Calculated properties

PBEsol run on BiGaAsSb (#160) finished: ρ_calc = 8.010 g/cc, nearest-neighbor distance averaged over all atoms = 2.870 Å, lattice parameter a = 4.067 Å, c lattice constant = 20.64 Å, average distance from the Ga site to its 6 nearest neighbors = 2.896 Å
LDA run on TiNbRu4 (F-43m) finished: ρ_calc = 10.26 g/cc, nearest-neighbor distance averaged over all atoms = 2.637 Å, lattice parameter a = 7.067 Å, average distance from the Ru site to its 6 nearest neighbors = 2.499 Å
PBEsol run on TaV₂N₃ (#164) finished: ρ_calc = 9.781 g/cc, nearest-neighbor distance averaged over all atoms = 2.077 Å, lattice parameter a = 2.965 Å, c lattice constant = 7.244 Å, average distance from the V site to its 6 nearest neighbors = 2.063 Å
PBEsol run on ordered Mg₀.₅Zn₀.₅O (#156) finished: ρ_calc = 4.269 g/cc, nearest-neighbor distance averaged over all atoms = 1.972 Å, lattice parameter a = 3.266 Å, c lattice constant = 5.125 Å, smallest separation between any zinc atom and another atom = 1.979 Å
PBEsol run on Fe3CoPtNi (P4mm) finished: ρ_calc = 11.29 g/cc, nearest-neighbor distance averaged over all atoms = 2.474 Å, lattice parameter a = 2.641 Å, c lattice constant = 10.13 Å, average distance from the Pt site to its 12 nearest neighbors = 2.651 Å
PBE+D3(BJ) run on AsSbSTe₂ (#160) finished: ρ_calc = 6.074 g/cc, nearest-neighbor distance averaged over all atoms = 2.831 Å, lattice parameter a = 4.016 Å, c lattice constant = 28.42 Å, average distance from the As site to its 6 nearest neighbors = 2.789 Å
PBE+D3(BJ) run on WS₂ (#164) finished: ρ_calc = 7.943 g/cc, nearest-neighbor distance averaged over all atoms = 2.420 Å, lattice parameter a = 3.188 Å, c lattice constant = 5.890 Å, smallest separation between any tungsten atom and another atom = 2.420 Å [experimental value: WS2 (tungstenite, hexagonal, P63/mmc): density = 7.5 g/cm³ (283 K)]
PBEsol run on double perovskite Ba₂YTaO₆ (#225) finished: ρ_calc = 7.098 g/cc, nearest-neighbor distance averaged over all atoms = 2.215 Å, lattice parameter a = 8.431 Å, average distance from the Y site to its 6 nearest neighbors = 2.221 Å [experimental value: a = 8.423 Å (powder, X-ray diffraction)]